{"formula": "CaZrTeO6", "sg": "P312", "xc": "r2SCAN+rVV10", "volume per atom [Å³/atom]": 14}
{"formula": "Ti3SnC2 MAX phase", "sg": "P63/mmc", "xc": "r2SCAN", "crystal density [g/cc]": 5.97, "cohesive energy Ec [eV atom⁻¹]": 6.32, "total DOS at the Fermi energy [per eV per atom]": 0.334, "measured": "density = 5.95 g/cm³ (theoretical density from lattice parameters)"}
{"formula": "AlGa2AsSe3 (001)", "sg": "Cm, monoclinic", "xc": "r2SCAN", "surface energy σ [J m⁻²]": 0.5}
{"formula": "ZnLa2BaS5", "sg": "I4/mcm, tetragonal", "xc": "DD-RSH-CAM with spin-orbit coupling", "calculated band gap [eV]": 2.6}
{"formula": "SnNi15Fe4", "sg": "P4/mmm, tetragonal", "xc": "r2SCAN", "remark": "the magnetic order is undecided", "magnetic moment per atom [Bohr magnetons per atom]": 1.1}
{"formula": "In2Ti2N (0001)", "sg": "R-3m, rhombohedral", "case": "sites: 1", "xc": "the study of adsorption in the RPA (on RPBE's orbitals and r2SCAN's structures)", "adsorption energy of CO in the random phase approximation [eV]": -0.04}
{"formula": "SnGeO4", "sg": "Cmmm, orthorhombic", "xc": "rev-vdW-DF2", "crystal density [g/cc]": 6.46, "decomposition energy (negative if stable) [meV atom⁻¹]": 45}
{"formula": "SnSrO2", "sg": "Pmmn, orthorhombic", "xc": "rev-vdW-DF2", "crystal density [g/cc]": 4.73, "decomposition energy (negative if stable) [meV atom⁻¹]": 108}
{"formula": "AgSrP", "sg": "P6_3/mmc, hexagonal", "xc": "HSE06", "calculated minimum direct energy gap [eV]": 0.89, "calculated electronic band gap Eg with SOC included [eV]": 0.88}
{"formula": "MoCu2O4", "sg": "Fddd, orthorhombic", "xc": "a fit to the RPA's screening (on r2SCAN's bands)", "range-separation parameter of the model dielectric function [Å⁻¹]": 1.27}
{"formula": "MgSnN2 (magnesium tin nitride)", "sg": "R-3m, rhombohedral", "xc": "r2SCAN+rVV10", "volume per atom [Å³/atom]": 11}
{"formula": "Zr3ScN", "sg": "Pm-3m, cubic", "case": "isolated V impurity", "xc": "r2SCAN", "solution energy of V [eV]": 0.17, "enthalpy of solution of V at saturation [eV]": 0.17, "ΔV per V atom [Å³]": -6.1}
{"formula": "Ir4YB4", "sg": "P4_2/n, tetragonal", "xc": "r2SCAN", "ΔEf [eV atom⁻¹]": -0.6}
{"formula": "WMnPt6", "sg": "P4/mmm", "case": "neutral Pt vacancy, Pt-rich", "xc": "r2SCAN", "ΔEf [eV]": 0.8}
{"formula": "Ga4Ba5Se10 (101)", "sg": "Cmme, orthorhombic", "xc": "r2SCAN", "ionization energy [eV]": 4.8}
{"formula": "ZrHf2C3", "sg": "P-3m1, trigonal", "xc": "r2SCAN", "magnetic moment per atom [Bohr magnetons per atom]": 0.0}
{"formula": "Ag2Ba", "sg": "Imma, orthorhombic", "xc": "LDA", "ΔEf [eV atom⁻¹]": -0.3}
{"formula": "Mn2Ta (21-30)", "sg": "P6_3/mmc, hexagonal", "xc": "r2SCAN", "surface energy σ [J m⁻²]": 2.6}
{"formula": "Al3Mn", "sg": "P-1, triclinic", "xc": "r2SCAN", "crystal density [g/cc]": 3.69, "decomposition energy (negative if stable) [meV atom⁻¹]": 101, "total DOS at the Fermi energy [per eV per atom]": 0.32, "measured": "Al3Mn (phase not stated): density = 3.896 g/cm³ (X-ray)"}
{"formula": "Au3Ag8", "sg": "C2/m, monoclinic", "xc": "r2SCAN+rVV10", "remark": "56% if the elements aren't told apart", "dominant facet family's share of the equilibrium crystal shape (ECS) area [%]": 30}
{"formula": "double perovskite CuBiCs2Cl6", "sg": "Fm-3m, cubic", "xc": "r2SCAN+rVV10", "volume per atom [Å³/atom]": 28}
{"formula": "Pd8Si (110)", "sg": "I4/mmm, tetragonal", "xc": "r2SCAN", "surface energy σ [J m⁻²]": 1.4}
{"formula": "FeMoO4 (iron(II) molybdate)", "sg": "P-1, triclinic", "case": "(010) face", "xc": "HSE06, as a correction to r2SCAN+rVV10", "HSE06 ionization potential [eV]": 5.24, "HSE06 electron affinity of the most stable surface [eV]": 3.34}
{"formula": "Ga(IO3)3", "sg": "P63", "xc": "r2SCAN+rVV10", "magnetic moment per atom [Bohr magnetons per atom]": 0.0}
{"formula": "NbCuTl2S4", "sg": "C2/c, monoclinic", "case": "neutral V(S) center, μ_S at the S-rich limit", "xc": "r2SCAN", "ΔEf [eV]": 3.4}
{"formula": "MgPd5Hg2", "sg": "Cmmm", "xc": "r2SCAN", "compression modulus [GPa]": 138}
{"formula": "Al2BeSiN4 (010)", "sg": "Pc, monoclinic", "xc": "DD-RSH-CAM, as a correction to r2SCAN+rVV10", "DD-RSH-CAM ionization potential [eV]": 7.32, "depth of the DD-RSH-CAM conduction band minimum below the vacuum level [eV]": -0.15}
{"formula": "wolframite-type nickel molybdate", "xc": "r2SCAN", "maximum on-site magnetic moment [Bohr magnetons]": 1.60, "magnetic polarization J [T]": 0.00, "energetic preference for ferromagnetism over the lowest-lying alternative ordering [meV per magnetic atom]": -21.8, "measured": "NiMoO4 (C2/m): ordered moment = 1.45 μB (for Ni, 1.5 K, neutron powder diffraction)"}
{"formula": "Bi8Ge7NbTe20", "sg": "Cm", "xc": "r2SCAN+rVV10", "volume per atom [Å³/atom]": 31}
{"formula": "CrCuTeO6", "sg": "P4_2nm, tetragonal", "xc": "r2SCAN+U", "magnetic moment per atom [Bohr magnetons per atom]": 0.1}
{"formula": "ZnPt6Sb (331)", "sg": "Fm-3m, cubic", "xc": "r2SCAN", "surface energy σ [J m⁻²]": 1.5}
{"formula": "MnHfGe", "sg": "P-62m, hexagonal", "case": "neutral V(Mn) center, μ_Mn at the Mn-rich limit", "xc": "r2SCAN", "ΔEf [eV]": 1.9}